Within r2SCAN+SOC, SrLaZnIn (F-43m) is found to have a volume of 30.3 Å^3/atom.
Within r2SCAN, Sr2AlNbO6 (Fm-3m) (+2% biaxial strain in the (001) plane) is found to have a volume of 12.1 Å^3/atom.
Within r2SCAN, indium orthoniobate (P2/c) is found to have a volume of 12.1 Å^3/atom. In experiments on it, the volume is 11.96 Å³/atom (diffraction).
lead tetroxide (Pbam) (+3% axial strain in the [010] direction) was studied in PET-OMat-S (machine-learned potential), where its volume equals 18.1 Å^3/atom. When unstrained Pb3O4 (P42/mbc) is measured, the volume is 18.20 Å³/atom (293 K, diffraction).
chalcopyrite CuBSe$_2$ was studied in WC, where its volume equals 16.9 Å^3/atom.
C1 Mo2 Si1 (P6$_3$/mmc) was studied in HSE06, where its volume equals 12.6 Å^3/atom.
Ag1 Ta5 (P2/m) was studied in BEEF-vdW, where its volume equals 18.2 Å^3/atom.
lead(IV) oxide (C2/m) was studied in AM05, where its volume equals 15.1 Å^3/atom. Measurements on PbO2 (P42/mnm) find a volume of 13.88 Å³/atom (diffraction).
Within MACE-MPA-0 (machine-learned potential), Cd2 Hg1 Se2 Te1 (Cm) is found to have a volume of 32.5 Å^3/atom.
Al1 Cd1 In1 O4 (Imma) was studied in PET-MAD-S 1.6 (machine-learned potential), where its volume equals 12.0 Å^3/atom.
Sr2LaAgF8 (I4/mmm) was studied in PET-MAD-S 1.6+D3(BJ) (machine-learned potential), where its volume equals 15.8 Å^3/atom.
Ba2 In1 O6 P1 (Fm$\bar{3}$m) was studied in HSE06, where its volume equals 12.2 Å^3/atom.